Simulation summary

hexagonal FI₂La in P6₃/mmc, No. 194 was studied in LDA (remark: without LO-TO splitting), where its top optical phonon equals 289 cm⁻¹.
Sc2CuO4 in P4/ncc was studied in GGA-PBEsol (remark: not the ground state; without LO-TO splitting), where its top optical phonon equals 621 cm⁻¹.
tetragonal BaCoLaSe₄ in I4mm, No. 107 was studied in r²SCAN (remark: without LO-TO splitting), where its top optical phonon equals 315 cm⁻¹.
Within r2SCAN+D3(BJ), rhombohedral Bi₂O₄Sr in R3̄m, No. 166 (+4.5% uniaxial deformation along [112̄0], cell otherwise fixed) (remark: without LO-TO splitting) is found to have a top optical phonon of 695 cm⁻¹.
stannite CdCu₂SiTe₄ (biaxial ε_∥ = +1%, (001) plane) was studied in r²SCAN (remark: without LO-TO splitting), where its top optical phonon equals 346 cm⁻¹.
cubic AgCu₄Ti in F4̄3m, No. 216 was studied in HSE06 (remark: without LO-TO splitting), where its top optical phonon equals 341 cm⁻¹.
tetragonal As₄MgPb₂Zn in I4̄, No. 82 (constrained to the MgZnSn₂As₄ lattice) was studied in r²SCAN (remark: without LO-TO splitting), where its top optical phonon equals 328 cm⁻¹.
In experiments on unstrained InP (zinc blende (B3), F-43m), the highest zone-centre phonon is 306.9 cm⁻¹ (confocal micro-Raman). Within r²SCAN, wurtzite InP in P6₃mc, No. 186 (+1.5% shear, axes [112̄0] and [0001]) (remark: without LO-TO splitting) is found to have a top optical phonon of 332 cm⁻¹.